Simulation summary

Al5P4Sb (I-4, no. 82) was studied in B1WC, where its calculated VBM–CBM gap equals 2.13 eV. Ca2Ni3Sn (R-3m, no. 166) was studied in SevenNet-l3i5 (machine-learned potential), where its polycrystalline shear modulus in the Voigt-Reuss-Hill approximation equals 32.09 GPa, its Young's modulus E in the Hill approximation equals 85.02 GPa, its elastic constant C11 equals 121.3 GPa, its elastic constant C12 equals 51.22 GPa, its elastic constant C13 equals 60.85 GPa and its elastic constant C33 equals 142.7 GPa. BaSnO2 (Pmmn, no. 59) was studied in GGA-PBEsol, where its frequency of the lowest Γ-point optical mode (negative values denote imaginary frequencies) equals 39.52 cm⁻¹. RhZn2Ga (P4/mmm, no. 123) was studied in HSE, where its calculated VBM–CBM gap equals 0.00 eV. GaCl2I (C2/m) (at 4.5 GPa) was studied in r²SCAN+rVV10, where its V/N equals 26.5 Å³/atom. ZrNbMo (P3m1) was studied in HSE, where its V/N equals 18.4 Å³/atom. Within MS0, V2Pt3Zn (P4/mmm, no. 123) (+1.5% uniaxial strain along [001]) is found to have a D(E) averaged from about 0.2 eV below to about 0.2 eV above E_F of 0.511 states/eV per atom, a strain energy per atom of 2.471 meV/atom and a uniaxial tensile stress (negative in compression) of 3.734 GPa. Within DFT-LDA, tin monotelluride (P63mc, no. 186) (remark: without LO-TO splitting) is found to have a top zone-centre optical mode of 173 cm⁻¹. ZrPt2S2Te4 (P3m1) was studied in r²SCAN+rVV10, where its unit-cell parameter a equals 3.842 Å, its lattice parameter c equals 17.03 Å, its crystallographic density D_x equals 8.053 g/cm^3, its average distance from each atom to its closest neighbor equals 2.668 Å, its minimum distance from Zr to its nearest neighbors equals 2.882 Å and its distance from zirconium to the furthest atom in its first coordination sphere equals 2.882 Å. Within GGA-PBEsol, magnesium metagermanate (R32, no. 155) (on the lattice of MgSiO3) is found to have a calculated lowest direct band-gap energy E_dir of 4.069 eV. Experimentally, unstrained MgGeO3 (Pbca) has an optical gap of 5.68 eV (polycrystal, 295 K, diffuse reflectance). Within HISS, Ga5Sb3Te3 (Pmm2) is found to have a calculated VBM–CBM gap of 0.94 eV. NbCoNiAl (F-43m, no. 216) (at 1.5 GPa) was studied in optB86b-vdW, where its net magnetization equals 0.19 Bohr magnetons per atom. Within MS-B86bl, NaYW2O8 (I-4, no. 82) (remark: doubtful) is found to have an electron band mass of 2.01 m0. Ti3Co2Ir3 (P-62m, no. 189) (-2.4% uniaxial strain along [0001]) was studied in CHGNet 0.3.0 (machine-learned potential), where its strain energy per atom equals 2.130 meV/atom and its uniaxial tensile stress (negative in compression) equals -2.411 GPa. Hf4PdHg (P4/mmm, no. 123) was studied in BLYP, where its frequency of the lowest Γ-point optical mode (negative values denote imaginary frequencies) equals 47.13 cm⁻¹. Within GGA-PBEsol, Mg2Ge2PBi3 (C2, no. 5) (+4.5% shear strain between [001] and [010]) is found to have a frequency of the lowest Γ-point optical mode (negative values denote imaginary frequencies) of 24.90 cm⁻¹. LiCaZnF6 (P312, no. 149) was studied in PET-MAD-S 1.6 (machine-learned potential), where its V/N equals 12.2 Å³/atom. Within HSEsol, SrCaMgGa (F-43m, no. 216) is found to have an elastic constant C44 of 31.28 GPa, a Poisson's ratio ν_H in the Hill approximation of 0.225, a polycrystalline P-wave velocity of 4.208 km/s, a S-wave velocity of the polycrystalline material of 2.508 km/s and a θ_D from the mean sound velocity of 269.6 K. Within PET-OMat-S (machine-learned potential), SrMg2PtZn (I4mm, no. 107) is found to have a frequency of the lowest Γ-point optical mode (negative values denote imaginary frequencies) of 77.68 cm⁻¹. V8Pd (I4/mmm, no. 139) (at 3 GPa) was studied in GGA-PBEsol, where its V/N equals 12.9 Å³/atom. Ag4TeSe5 (I4/m, no. 87) was studied in HSE, where its enthalpy of formation equals -0.02 eV atom⁻¹. Within GGA-PBEsol, Ca2Co3Pt (R-3m, no. 166) is found to have a S-wave velocity of the polycrystalline material of 2.441 km/s and a θ_D from the mean sound velocity of 324.7 K. Within SevenNet-0 (machine-learned potential), Zn5S4Se (Cm) (remark: without LO-TO splitting) is found to have a top zone-centre optical mode of 287 cm⁻¹. Within PBEsol+D3, Zn5S2Te3 (Imm2, no. 44) is found to have a V/N of 24.0 Å³/atom. Within r²SCAN, MgTiZnPt (F-43m, no. 216) is found to have a crystallographic density D_x of 8.904 g/cm^3, an average distance from each atom to its closest neighbor of 2.721 Å, a unit-cell parameter a of 6.284 Å and a mean Zn-site bond distance (CN = 12) of 2.861 Å. Within r²SCAN, Ti2Ge (I4/mcm, no. 140) is found to have an enthalpy of formation of -0.62 eV atom⁻¹. MgCuZnCdSe4 (I-4) (at 2 GPa) was studied in HSE, where its V/N equals 23.9 Å³/atom. Within DFT-LDA, In3NAs2 (P3m1) (on the lattice of In3NP2) is found to have a D(E) averaged from about 0.4 eV below to about 0.4 eV above E_F of 0.096 states/eV per atom. BiGaTe3 (Cmc21) was studied in HSE06+D3(BJ), where its calculated VBM–CBM gap equals 1.25 eV. Within GGA-PBEsol, Cr3Si-type Nb3Rh (-1% uniaxial strain along [110]) (remark: without LO-TO splitting) is found to have a top zone-centre optical mode of 282 cm⁻¹. MgHfN2 (I41/amd, no. 141) was studied in HSE, where its enthalpy of formation equals -1.63 eV atom⁻¹. α-elemental tin (+1% biaxial strain in the (110) plane, other dimensions held) was studied in r²SCAN, where its D(E) averaged from about 0.2 eV below to about 0.2 eV above E_F equals 0.038 states/eV per atom, its strain energy per atom equals 2.281 meV/atom and its mean in-plane stress (negative in compression) equals 0.986 GPa.